First-principles data

When TiRuO3 (R-3) is calculated with r²SCANh, the calculated energy band gap is 1.29 eV.

When barium chloride (BaCl2) (Pnma) (under biaxial strain of -3.6% in the (001) plane, other dimensions fixed) is calculated with HSE06@PBE, the calculated energy band gap is 6.04 eV.

We ran rSCAN on Ga2NP (R3m) and found that its calculated energy band gap is 0.00 eV.

When rock-salt aluminum nitride is calculated with PW91, the calculated energy band gap is 4.64 eV. Measurements on AlN (wurtzite, P63mc) find a band gap of 6.1 eV (single crystal, 1.7 K, optical reflectance plus estimated exciton binding energy).

We ran PBE0@PBE on aluminum thiophosphate (AlPS4) (I-4) and found that its calculated energy band gap is 4.31 eV.

When Mo2Se7TeW2 (Cm) (under biaxial strain of +1.5% in the (100) plane) is calculated with HSE06@PBE, the calculated energy band gap is 1.17 eV.

We ran DFT-PBE on YSc6InN8 (C2/m) (+0.8% uniaxial strain along [001]) and found that its calculated energy band gap is 0.41 eV.

When Se4VW (P21/c) (ferromagnetic (001) planes stacked antiferromagnetically) is calculated with RPBE, the calculated energy band gap is 0.00 eV.

We ran PBE0@PBE on Ge2SiN4 (R3m) (+4.5% biaxial strain in the (11-20) plane) and found that its calculated energy band gap is 3.15 eV.

When AuITe2 (Pmma) (ε_[001] = +1.5%, uniaxial) is calculated with DFT (r2SCAN), the calculated energy band gap is 0.00 eV.

We ran DFT-PBE on magnesium selenate (MgSeO4) (Cmcm) (under biaxial strain of -1.5% in the (001) plane) and found that its calculated energy band gap is 3.04 eV.

We ran DFT-PBE on C4Ir4SrY (F222) (at p = 8 GPa) and found that its calculated energy band gap is 0.00 eV.

We ran DFT (LDA) on a 2D sheet of Hf4S12SnTi and found that its calculated energy band gap is 0.35 eV.

We ran GW (G0W0@PBE) on Mg2SSe (P4/mmm) (+1.5% uniaxial strain along [110], other dimensions held) and found that its calculated energy band gap is 3.40 eV.

When HfO8Zr3 (Amm2) (under biaxial strain of -1% in the (010) plane) is calculated with DFT (r2SCAN), the calculated energy band gap is 4.62 eV.

We ran DFT-PBEsol on tantalum(V) oxide (Ta2O5) (Pmmn) (under biaxial strain of +1.5% in the (001) plane) and found that its calculated energy band gap is 2.08 eV. When unstrained Ta2O5 (phase not stated) is measured, the band gap is 3.9 eV.